Calculated properties

| Crystal | Space group | Case | Method | Result | experiment |
|---|---|---|---|---|---|
| Sb2STe2 | R3m, rhombohedral | - | SevenNet-0+D3(BJ) (machine-learned potential) | shear modulus (Hill average) 5.91 GPa; Young's modulus (Hill average) 16.76 GPa; elastic constant C11 54.44 GPa; elastic constant C12 32.75 GPa; elastic constant C13 28.66 GPa; elastic constant C33 34.29 GPa | - |
| Mn2SiGe | P21, monoclinic | - | PBE | density of states within about 0.2 eV of the Fermi level 0.700 states/eV per atom; spin polarisation near the Fermi level -40.69 %; largest spin moment on one atom 1.170 μB | - |
| LiC6 | P6/mmm | (10-10) surface, 11.2 Å film | PBEsol | mean distance to the nearest neighbour 1.512 Å; distance between the film's outermost nuclei 9.832 Å; shortest distance between two atoms 1.294 Å | - |
| HfSnO4 | P2/c, monoclinic | - | PBE | energy of formation -2.52 eV per atom | - |
| L10 NiFe(101) slab | - | 6.1 Å thick film | RPBE | computed band gap 0.00 eV | - |
| anti-CdI2-type tantalum hemicarbide(10-10) slab | - | 5.4 Å thick film | PBEsol | surface energy 3.83 J/m² | - |
| Hf2ZrN2 | R-3m, rhombohedral | Ti_Zr center, 14.3% Ti substitution | PBE | density of states within about 0.4 eV of the Fermi level 0.442 states/eV per atom | - |
| IrCo4(100) slab | C2/m, monoclinic | 10.9 Å thick film | PBE | net moment 1.43 μB per atom | - |
| tetragonal perovskite SRO | I4/mcm, tetragonal | - | MACE-MPA-0 (machine-learned potential) | volume 12.5 Å³ per atom | SrRuO3 (Pnma): volume = 12.08 Å³/atom (diffraction) |
| Fe2PtNi(110) slab | Pmmm, orthorhombic | 8.5 Å thick film | LDA | work function 5.12 eV | - |
| ZrTiNbN3 | Imm2 | (010) surface, 8.8 Å film | PBEsol | work function 2.71 eV | - |
| zinc-blende SiGe | F-43m | (110) surface, 6.0 Å film, hydrogen-capped | HSE06 | computed smallest direct gap 2.290 eV | - |
| Pb4SnTe2S3 | C2/m, monoclinic | - | MACE-MPA-0 (machine-learned potential) | bulk modulus 41 GPa | - |
| WTi3C4 | R-3m | (11-20) surface, 4.6 Å film | PBEsol | work function 4.17 eV | - |
| rhombohedral BiFeO3 | R3c | - | revPBE | largest spin moment on one atom 3.756 μB | ordered moment = 3.9 μB (for Fe, give or take 0.2, including the spin that spreads onto neighbouring oxygen, at 5 K, by inelastic neutron scattering, on a single crystal) |
| Mg2NiZnSn2 | R3m | (11-20) surface, 6.5 Å film | PBEsol | mean distance to the nearest neighbour 2.598 Å; distance between the film's outermost nuclei 4.715 Å; shortest distance between two atoms 2.510 Å | - |